DFT results

ScRuSb2 (scandium ruthenium antimonide) (No. 129) by DFT (r2SCAN) -> g(E_F) 0.37 per eV per atom
K3H2I3 (No. 12) by r2SCAN+rVV10 -> E(VB) − E(VB−1) 0.00 eV
MgFeTiO4 (P41) by r2SCAN+U -> spacing between the uppermost valence band and the next one of like spin 0.00 eV
LiSc2TaO6 (lithium scandium tantalum oxide) (No. 146) by DFT (r2SCAN) -> bandgap (r2SCAN, SOC not included) 4.73 eV
YAlS3 (yttrium aluminum sulfide) (No. 62) by r2SCAN + spin-orbit coupling -> valence-band spin splitting 0.00 meV, valence-band spin-splitting constant 0.00 eV Å, SOC-induced conduction-band spin splitting 0.00 meV, SOC-induced spin-splitting parameter α (conduction band) 0.00 eV Å
intermetallic Pd8CuGa2 (No. 71) by DFT (r2SCAN) -> main component V_zz of the EFG tensor at Cu 1.63 ×10²¹ V/m², η_Q(Cu) 0.15, size of the Cu NMR quadrupolar coupling C_Q 8.69 MHz, highest NQR transition frequency for Cu 4.36 MHz, main component V_zz of the EFG tensor at Ga -1.16 ×10²¹ V/m², η_Q(Ga) 0.76
Sc3Ru3Ge2P (No. 189) by DFT (r2SCAN) -> main component V_zz of the EFG tensor at Sc 0.48 ×10²¹ V/m², η_Q(Sc) 0.87, size of the Sc NMR quadrupolar coupling C_Q 2.58 MHz, highest NQR transition frequency for Sc 0.507 MHz, main component V_zz of the EFG tensor at Ru 7.16 ×10²¹ V/m², η_Q(Ru) 0.46
intermetallic Y3RuSn3 (No. 12) by DFT (r2SCAN) -> total spin magnetic moment with spin-orbit coupling 0.36 μB per formula unit
K3NdPm2Te6 (potassium neodymium promethium telluride) (No. 12) by r2SCAN+rVV10 -> electron effective mass 0.48 mₑ
Ba2CuGa (R3m) by r2SCAN+rVV10 -> avg. Bader charge (Ba) 0.80 e, avg. Bader charge (Cu) -0.70 e, avg. Bader charge (Ga) -0.90 e
TlS3Cl (No. 2) by r2SCAN+rVV10 -> electron effective mass 1.20 mₑ
K3BiSe3 (potassium bismuth selenide) (No. 198) by r2SCAN+rVV10 -> occupied Se 4p band center relative to the valence band maximum -0.89 eV
C12H8Cl2N2Pb (No. 15) by r2SCAN+rVV10 -> effective electron mass along a* 1.5 mₑ, electron effective mass along [001] 1.8 mₑ, effective electron mass in the b direction 2.2 mₑ
Rb2PdBrCl3 (No. 38) by r2SCAN+rVV10 -> d_NN(Pd–Cl) 2.32 angstrom, d_NN(Pd–Br) 2.44 angstrom, d_NN(Rb–Cl) 3.31 angstrom
La2Pd8P (Amm2) by DFT (r2SCAN) -> main component V_zz of the EFG tensor at La -4.39 ×10²¹ V/m², η_Q(La) 0.88, size of the La NMR quadrupolar coupling C_Q 21.9 MHz, highest NQR transition frequency for La 4.30 MHz, main component V_zz of the EFG tensor at P 2.34 ×10²¹ V/m², η_Q(P) 0.08
NdCo2As2 (I4/mmm) by DFT (r2SCAN) (remark: 4f levels left out) -> theoretical bandgap energy 0.0 eV
BaCuO2 (barium copper oxide) (No. 63) by DFT (r2SCAN) -> stiffness coefficient c44 50.8 GPa, stiffness coefficient c55 34.5 GPa, stiffness coefficient c66 19.0 GPa
Ca2InMoO6 (calcium indium molybdenum oxide) (No. 12) by hybrid DFT (HSE06) -> theoretical direct gap E_g^dir 1.69 eV
CuNi5Br12 (copper nickel bromide) (No. 12) by r2SCAN+U+rVV10 -> Cu atomic magnetic moment μ(Cu) -0.51 Bohr magnetons
Mn4O7 (manganese oxide) (No. 2) by r2SCAN+U -> opposite-spin valence band edge below the VBM 1.53 eV, CBM offset between the two spin channels 1.48 eV
Hf4ZnC2As (No. 187) by DFT (r2SCAN) -> 5d-projected local density of states at the Fermi level per eV per hafnium atom 0.72, 3d-projected local density of states at the Fermi level per eV per zinc atom 0.026, 2p-projected local density of states at the Fermi level per eV per carbon atom 0.12, 4s-projected local density of states at the Fermi level per eV per arsenic atom 0.010, 4p-projected local density of states at the Fermi level per eV per arsenic atom 0.34
intermetallic Zr2Co (No. 140) by DFT (r2SCAN) -> formation energy from the elements -0.2 eV per atom; vs measured: formation enthalpy = -79.19 kJ/mol (298 K, direct synthesis calorimetry)
Na3Ga3GeO8 (No. 166) by r2SCAN shifted to the HSE06 gap -> direct-transition absorption onset at α = 1 × 10⁴ cm⁻¹ 5.60 eV, theoretical offset of the absorption onset above the band gap 0.41 eV, direct-transition absorption onset at α = 10 × 10⁴ cm⁻¹ 6.01 eV, α at 589 nm (direct transitions only) 0.00 per μm, ideal solar cell efficiency η (thickness L = 0.5 μm, direct absorption) 0.0 %
intermetallic Ba2RhPt (No. 38) by DFT (r2SCAN) -> formation energy from the elements -0.5 eV per atom
YIn2GaS6 (yttrium indium gallium sulfide) (No. 15) by r2SCAN+rVV10 -> E(VB) − E(VB−1) 0.21 eV
K3BeF5 (potassium beryllium fluoride) (No. 140) by DFT (r2SCAN) -> stiffness coefficient c11 53.7 GPa, stiffness coefficient c12 23.3 GPa, stiffness coefficient c13 27.5 GPa, stiffness coefficient c33 66.5 GPa, stiffness coefficient c44 24.8 GPa, stiffness coefficient c66 23.5 GPa
Cs2SrH2Cl2 (I4/mmm) by r2SCAN+rVV10 shifted to the HSE06 gap -> refractive index in the long-wavelength limit 1.65, electronic dielectric constant 2.74, index of refraction at 589 nm 1.68, long-wavelength birefringence 0.012, birefringence value (Δn) at λ = 589 nm 0.013, V_d 33
BaIrZn3 (P4/nmm) by DFT (r2SCAN) -> d_NN(Ir–Zn) 2.43 angstrom, d_NN(Ba–Zn) 3.44 angstrom
Mg14ZnIn (P4/mmm) by DFT (r2SCAN) -> shear elastic modulus 19.8 GPa, E-modulus 51.3 GPa, Poisson's ratio ν 0.30, ρ_calc 2.47 g/cc, hydrostatic bulk modulus 41.7 GPa, elastic anisotropy index Aᵁ 0.96
SrMg3Ir2 (P6/mmm) by DFT (r2SCAN) -> d_NN(Mg–Ir) 2.67 angstrom, d_NN(Sr–Ir) 2.96 angstrom
AuGe2 (gold germanide) (No. 15) by DFT (r2SCAN) -> formation energy from the elements 0.1 eV per atom
Ni6PtCu2 (C2/m) by DFT (r2SCAN) -> volume per atom 11 Å³ per atom